Calculated properties

Calculations on B2 MgLa (Pm3̄m) (+1% [001] uniaxial strain) with DFT-LDA yield a mean density of states in a window of roughly ±0.2 eV centred on EF of 0.947 states/eV per atom, a mean Fermi velocity ⟨vF⟩ of 3.969 10⁵ m/s, a strain energy of 0.199 meV per atom and a uniaxial normal stress (compression negative) of 0.232 GPa.
In the lab, CaCO3 (R-3c) shows a volume of 12.27 Å³/atom (diffraction). With DFT (PBE), we obtain for calcite CaCO₃ (R3̄c) a volume per atom of 12.7 A^3/atom.
With DFT (PBEsol), we obtain for Ni₂B (I4/mcm) a C33 of 403.6 GPa, a C44 of 97.60 GPa, a Poisson's ratio νH in the Hill approximation of 0.322, a longitudinal acoustic velocity (polycrystalline average) of 7.160 km s⁻¹, a speed of sound (shear waves, polycrystal) of 3.670 km s⁻¹ and a Debye temperature (elastic) of 599.9 K.
Calculations on RuO2 (P42/mnm) (+1.5% biaxial strain in the (001) plane) with DFT (PBEsol) yield a strain perpendicular to the (001) plane of -1.147 %.
Experimentally, unstrained BeSe (F-43m) has a band gap of 4.2 eV. With rSCAN, we obtain for zinc-blende BeSe (biaxially strained by -2.25% in the (001) plane, cell otherwise fixed) a calculated energy band gap of 2.89 eV.
Calculations on OsAl (Pm3̄m) with DFT (PBEsol) yield a bulk elastic modulus of 256 GPa.
Experimentally, NaN3 (R-3m) has a formation enthalpy of 21.25 kJ/mol (298 K). Calculations on NaN₃ (R3̄m) with PET-OMat-S (machine-learned potential) yield a ΔHf of -0.20 eV atom⁻¹.
With DFT (PBEsol), we obtain for GaAlNAs (P3m1) an a-axis length of 3.564 Å, a lattice constant c of 5.981 Å, a theoretical density of 4.686 g/cm³ and an average nearest-neighbor distance ⟨dNN⟩ of 2.059 Å.
Calculations on IrCu (P4/mmm) with DFT (PBEsol) yield a mean density of states in a window of roughly ±0.2 eV centred on EF of 1.484 states/eV per atom, a mean Fermi velocity ⟨vF⟩ of 3.483 10⁵ m/s, a VRH shear modulus G of 84.04 GPa, an aggregate Young's modulus Y (VRH) of 227.9 GPa, a C11 of 408.7 GPa and a C12 of 206.1 GPa.
With DFT (PBEsol), we obtain for TiTaCN (P4/mmm) a mean density of states in a window of roughly ±0.2 eV centred on EF of 0.358 states/eV per atom, a mean Fermi velocity ⟨vF⟩ of 7.689 10⁵ m/s, a VRH shear modulus G of 216.4 GPa, an aggregate Young's modulus Y (VRH) of 530.0 GPa, a C11 of 596.6 GPa and a C12 of 234.8 GPa.
Measurements on unstrained GaN (P63mc) find a highest zone-centre phonon of 692 cm⁻¹ (300 K, inelastic x-ray scattering). Calculations on wurtzite GaN (P63mc) (+1.5% biaxial strain in the (0001) plane) with DFT (PBEsol) (remark: without LO-TO splitting) yield a highest phonon wavenumber at q = 0 (without LO–TO splitting) of 668 cm^-1.
With DFT (PBEsol), we obtain for RuIr (P6̄m2) a ΔHf of -0.04 eV atom⁻¹.
Calculations on sphalerite-type CdTe (ε_biax = +2% in the (001) plane) with DFT (PBEsol) yield a lowest optical-branch frequency at the BZ center (negative for an imaginary mode) of 136.1 cm^-1.
Calculations on YTiGe (P4/nmm) with DFT (PBEsol) yield a ΔHf of -0.76 eV atom⁻¹.
In experiments on unstrained BeTe (F-43m), the band gap is 2.8 eV. Calculations on BeTe (F-43m) (+1.6% biaxial strain in the (001) plane) with GW (G0W0@PBE) yield a calculated energy band gap of 2.58 eV.
Measurements on unstrained Ni3Sn2S2 (R-3m) find a band gap of 0 eV (metallic, no gap). Calculations on shandite-type Ni₃Sn₂S₂ (R3̄m) (-1.2% [0001] uniaxial strain) with LDA+SOC yield a calculated energy band gap of 0.00 eV.
In experiments on NaCl (Fm-3m), the bulk modulus is 24 GPa (NaCl structure, 298 K, adiabatic). With DFT (PBEsol), we obtain for rock-salt NaCl (Fm-3m) a bulk elastic modulus of 26 GPa.
As measured, TiAl (P4/mmm) has a density of 3.91 g/cm³. With DFT (PBEsol), we obtain for TiAl (P3̄m1) an a-axis length of 2.922 Å, a lattice constant c of 8.876 Å, a theoretical density of 3.788 g/cm³ and an average nearest-neighbor distance ⟨dNN⟩ of 2.772 Å.
Calculations on TiTaMoAl (P4mm) with DFT (PBEsol) yield a theoretical density of 9.097 g/cm³, an average nearest-neighbor distance ⟨dNN⟩ of 2.729 Å, an a-axis length of 3.249 Å, a lattice constant c of 6.083 Å and an average Mo-site bond length (12 nearest neighbors) of 2.859 Å.
With LDA (VWN), we obtain for beta-Sn a mean density of states in a window of roughly ±0.2 eV centred on EF of 0.472 states/eV per atom and a mean Fermi velocity ⟨vF⟩ of 12.82 10⁵ m/s.
Calculations on Cu₃AlRh₂O₆ (C2/m) with DFT (PBEsol) yield a ΔHf of -1.18 eV atom⁻¹.
With r2SCAN meta-GGA, we obtain for Ni3N (P6322) a volume per atom of 9.6 A^3/atom.
Experiment gives AuGa2 (Fm-3m) a volume of 18.57 Å³/atom (diffraction). With CHGNet 0.3.0 (machine-learned potential), we obtain for AuGa2 (Fm-3m) a volume per atom of 20.0 A^3/atom.
With DFT-LDA, we obtain for wurtzite ZnS (uniaxial [0001] strain of +2.4%, laterally clamped) a strain energy of 5.069 meV per atom and a uniaxial normal stress (compression negative) of 3.567 GPa.